Simulation summary

compound  symmetry  case  functional  remark  computed electronic band gap [eV]  experimental value
NiFe  C2/m  (100) surface, 16.2 Å film  r2SCAN  -  0.00  -
PdCoMn<sub>2</sub>  P4/mmm  (110) slab, slab thickness = 8.3 Å  PBEsol  -  0.00  -
Pd4Co2Si3  Amm2  -  PBEsol  -  0.00  -
Rh  Fm-3m  (001) surface, 9.5 Å film  PBEsol  -  0.00  bulk Rh (Fm-3m): band gap 0 eV (a metal, no gap)
NiCoSi<sub>4</sub>  P4/mmm  (101) slab, slab thickness = 6.2 Å  PW91  -  0.00  -
VFe<sub>2</sub>Se<sub>4</sub>  C2/m  2D form, 1-layer-thick film  LDA  -  0.00  -
NiPt  R-3m  (11-20) surface, 9.4 Å film  PBEsol  -  0.00  bulk Pt0.5Ni0.5 (alloy, disordered fcc, Fm-3m): band gap 0 eV (a metal, no gap)
NiCoBr<sub>4</sub>  P2/m  -  RPBE  -  0.37  -
Pt<sub>2</sub>SrBaSb<sub>6</sub>  Amm2  (110) slab, slab thickness = 5.3 Å  PBE  doubtful: the gap is so narrow that the bands may be crossed or inverted  0.02  -
ZrO2  -  (100) film, about 7 Å thick, with S for the outermost O  HSE06@PBE  -  2.60  -
calcite-type InBO3  R-3c  -  GW (G₀W₀@PBE)  -  4.49  band gap 5.4 eV (powder)
Ga<sub>2</sub>SeS  P3m1  -  PBE+D3(BJ)  -  1.12  -